First-principles data

r2SCAN run on Co-Rh compound Co₄Rh [I4/m, tetragonal] finished: total magnetic moment per atom = 1.7 μB per atom
PBEsol run on Co2 Cu1 Fe2 Ga2 Ni1 [P-4m2, tetragonal] finished: total magnetic moment per atom = 0.9 μB per atom
rMS-RPBEl run on manganese vanadium silicide (Mn₂VSi) [F-43m, cubic] finished: total magnetic moment per atom = 1.2 μB per atom
HSE12s run on Mn2 S1 Se2, sheet, two layers, parallel, Se over Se finished: total magnetic moment per atom = 1.6 μB per atom
HSE06 run on Co1 Fe4 Mn1 Ni2 Pt4 [P4mm, tetragonal], 2 + 2 superlattice finished: total magnetic moment per atom = 1.8 μB per atom
HSE12s run on As1 S1 U1 [P4/nmm, tetragonal] finished: total magnetic moment per atom = 0.9 μB per atom [expt.: saturation moment per atom = 0.39 μB (4.2 K, spontaneous moment from easy-axis magnetisation)]
PBEsol run on Ag1 Cd1 Fe1 Ni1 Zn4 [Pmm2, orthorhombic], 2 + 2 superlattice (remark: doubtful) finished: total magnetic moment per atom = 0.3 μB per atom
MVS run on CoSi [Pmmn] finished: total magnetic moment per atom = 0.3 μB per atom